tetragonal Ni5Pd3 (I4/mmm, no. 139), +1% (001) biaxial strain by PBEsol => density of states within about 0.2 eV of the Fermi level 1.708 states/eV per atom, spin polarisation near the Fermi level -79.31 %, largest spin moment on one atom 0.811 μB
Na6MnCl8 (Fm-3m), -3% uniaxial strain along [110] by PBEsol => density 2.317 g/cm³, mean distance to the nearest neighbour 2.651 Å, shortest distance from Mn to its first shell of neighbours 2.522 Å, longest distance from Mn to its first shell of neighbours 2.526 Å, mean transverse strain 0.835 %
cubic perovskite SrTiO3, (001) biaxial strain, ε∥ = +1.6%, ε⊥ = 0 by PBE => lowest optical phonon at the zone centre (negative if imaginary) -212.3 cm⁻¹, mean electronic relative permittivity 6.430; vs observed: unstrained SrTiO3 (Pm-3m): electronic permittivity = 6.1 (from refractive index squared)
orthorhombic HfNb2VO8 (Cmmm, no. 65) by optB86b-vdW => net magnetic moment 0.23 μB/atom
monoclinic AlB3N2P2 (Cm, no. 8) by PBEsol => volume 10.0 Å³/atom
tetragonal Nb2SiC (P4/mmm, no. 123) by MACE-MPA-0 (machine-learned potential) => volume 14.0 Å³/atom
orthorhombic FeCo3 (Cmmm, no. 65), +1.2% (001) biaxial strain by PBEsol => volume 10.8 Å³/atom
orthorhombic K2S3 (Cmc21, no. 36) by r2SCAN => volume 27.3 Å³/atom; vs observed: volume = 27.08 Å³/atom (diffraction)
orthorhombic FePt2Ni (Pmmm, no. 47), uniaxially strained by +2.4% along [001], zero transverse strain by PBEsol => mean distance to the nearest neighbour 2.643 Å, shortest distance from Fe to its first shell of neighbours 2.652 Å, longest distance from Fe to its first shell of neighbours 2.757 Å
tetragonal NaBiO2 (P4mm, no. 99) by SevenNet-l3i5 (machine-learned potential) (remark: doubtful: it relaxed to a cell whose proportions differ from the given one's by over 8%) => formation energy -1.21 eV/atom
orthorhombic Cr2CdBi (Fmmm, no. 69) by PBE => largest spin moment on one atom 3.360 μB
rhombohedral SnGeSb2Te5 (R3m, no. 160), -2.4% (0001) biaxial strain by rev-vdW-DF2 => volume 31.2 Å³/atom
rhombohedral ordered CdS0.5Se0.25Te0.25 (R3m, no. 160) by PET-OMAD-S (machine-learned potential) (remark: without LO-TO splitting) => highest zone-center phonon frequency 287 cm-1
monoclinic RuCo3Si8 (C2/m, no. 12) by GFN1-xTB (tight binding) (remark: without LO-TO splitting) => highest zone-center phonon frequency 415 cm-1
trigonal ordered W0.75Mo0.25Se1.5Te0.5 (P3m1, no. 156), -0.75% (0001) biaxial strain by LDA => hole mass (harmonic mean over directions) 0.963 m_e
TiFeCl6 (R3) by r²SCAN+rVV10 => formation energy -1.61 eV/atom
CdHgZn2Te4 (R3m) by PET-OMAD-S (machine-learned potential) => formation energy -0.31 eV/atom
graphite (C) (P63/mmc), -1% biaxial strain in the (0001) plane by GFN1-xTB (tight binding) (remark: without LO-TO splitting) => highest zone-center phonon frequency 1569 cm-1; vs observed: unstrained C (graphite, P63/mmc): highest zone-centre phonon = 1588 cm⁻¹ (E1u infrared-active mode, infrared spectroscopy)
trigonal MoReS2Te2 (P3m1, no. 156), -3% (0001) biaxial strain by PBE+D3(BJ) => density of states within about 0.2 eV of the Fermi level 0.368 states/eV per atom, mean in-plane stress, positive in tension -5.865 GPa
Al4As3P (P-43m) by PBE => elastic constant C44 53.38 GPa, Poisson's ratio (Hill average) 0.254, Vickers hardness (empirical estimate) 6.289 GPa, longitudinal speed of sound in a polycrystal 6.185 km/s, transverse speed of sound in a polycrystal 3.550 km/s, elastic Debye temperature 413.8 K
orthorhombic Mg3Zn4S3Se4 (Imm2, no. 44), -1.5% (001) biaxial strain by PBEsol => lattice constant a 3.927 Å, lattice constant b 3.927 Å, lattice constant c 40.32 Å, density 3.986 g/cm³, mean distance to the nearest neighbour 2.409 Å, shortest distance from Mg to its first shell of neighbours 2.436 Å
monoclinic Si4CSn3 (Pm, no. 6) by MACE-MPA-0 (machine-learned potential) => lowest optical phonon at the zone centre (negative if imaginary) 56.96 cm⁻¹
α-CaF2, -0.5% (111) biaxial strain by LDA => static dielectric constant 7.2; vs observed: unstrained CaF2 (Fm-3m): static permittivity = 6.47
tetragonal LiGaO2 (I41/amd, no. 141) by TPSS => hole mass (harmonic mean over directions) 1.442 m_e
CaPt2Al9 (P6/mmm) by LAK => density of states within about 0.4 eV of the Fermi level 0.301 states/eV per atom
Mo (Im-3m) by EAM (force field) => volume 15.6 Å³/atom; vs observed: volume = 15.57 Å³/atom (diffraction)
CrB-type CuZr, -1.5% (100) biaxial strain by r2SCAN => longest distance from Cu to its first shell of neighbours 3.301 Å, strain normal to the (100) plane 1.997 %
tetragonal La2RuAlO6 (I4/m, no. 87), -1% (001) biaxial strain by SevenNet-0 (machine-learned potential) => volume 11.9 Å³/atom
wurtzite InP by PBE => calculated band gap 0.53 eV; vs observed: InP (P63mc): band gap = 1.42 eV (nanostructure, 300 K, photoluminescence)
orthorhombic Ba2ScTaO6 (Pmm2, no. 25) by PBE => formation energy -3.11 eV/atom
monoclinic ordered Ge0.5625Si0.4375 (Pm, no. 6) by HSE06@PBE => calculated band gap 0.77 eV
orthorhombic CsRbSiBrI5 (Imm2, no. 44), +2.4% (001) biaxial strain by PBEsol => energy relative to the unstrained cell 1.700 meV/atom, mean in-plane stress, positive in tension 0.287 GPa